Calculated properties

formula & symmetry & case & experiment & theory & remark & volume per atom [Å3/atom] \\
\hline
Ni2In-type Mg2Sn & P63/mmc & - & Mg2Sn (Fm-3m): volume 25.73 Å³/atom (diffraction) & TM & - & 23 \\
Sn3Ge2SiN8 & R3m & pressurized to 3 GPa & - & HSE & - & 11 \\
Ga4N3As & P3m1 & ε_[1-100] = +3%, uniaxial & - & HSE & - & 14 \\
Ru2Pt3 & R-3m & +2.4% biaxial strain parallel to (0001) & - & r2SCAN+SOC & - & 15 \\
Ga2AlNP2 & Imm2 & -2% biaxial strain parallel to (001) & - & PET-OMAD-S+D3(BJ) (machine-learned potential) & - & 16 \\
Mg2ZnIn & Cmmm & - & - & r²SCAN & - & 20 \\
SrCaO4 & C2 & -3% biaxial strain parallel to (001) & - & PET-OMat-S (machine-learned potential) & - & 14 \\
NaBrF2 & P63/mmc & - & - & LDA & - & 17 \\
ScMo2B6 & P6/mmm & - & - & r²SCAN & - & 9 \\
Fe2CoPb & F-43m & - & - & AM05 & - & 13 \\
CaTe3 & Aea2 & - & - & MACE-MPA-0 (machine-learned potential) & - & 35 \\
Sr2PdO3 & Immm & - & volume 15.05 Å³/atom (diffraction) & GGA-PBEsol & - & 15 \\
Al2C & P63/mmc & - & - & LDA & - & 13 \\
LuIn2S4 & Imma & - & - & GGA-PBEsol & - & 24 \\
Ti4C2SbP & P-6m2 & - & - & PET-OMAD-S (machine-learned potential) & - & 13 \\
TaMo5 & Cmmm & - & - & EAM (force field) & - & 16 \\
Sr4CaTe5 & I4/mmm & - & - & GGA-PBEsol & - & 35 \\
PdNi2Ga & P4/mmm & - & - & PET-OMat-S (machine-learned potential) & - & 13 \\
LiCuS & P63/mmc & - & - & WC & - & 14 \\
MgV2O6 & C2/m & - & volume 11.28 Å³/atom (diffraction) & GGA-PBEsol & doubtful & 13 \\
Ga3BNAs3 & Pmm2 & - & - & HISS & - & 17 \\
AlIn3S6 & Cm & - & - & HSE & - & 29 \\
In3GaP3Sb & Pm & - & - & BEEF-vdW & - & 28 \\
Sn11C & P3m1 & - & - & HSE & - & 32 \\
Cs5AgI4 & I4/mmm & - & - & PET-MAD-S 1.6 (machine-learned potential) & - & 58 \\
HfTa3Ga4Sb4 & I4mm & - & - & r2SCAN+rVV10 & - & 19 \\
La3ScO & Pm-3m & - & - & MACE-MPA-0 (machine-learned potential) & - & 27 \\
rhombohedral Bi2Se3 & - & - & volume 28.38 Å³/atom (diffraction) & LDA & - & 27 \\
ZrTi2Ni3Si3 & P3m1 & +1.5% biaxial strain parallel to (0001) & - & LDA & - & 15 \\
KRb3Ag4Se4 & I4mm & - & - & r2SCANh & - & 28 \\
Mo2WRu3Ni6 & C2/m & -2.4% biaxial strain parallel to (001) & - & vdW-DF2 & - & 13 \\
V2Ir3Ga & P4/mmm & - & - & GGA-PBEsol & - & 14 \\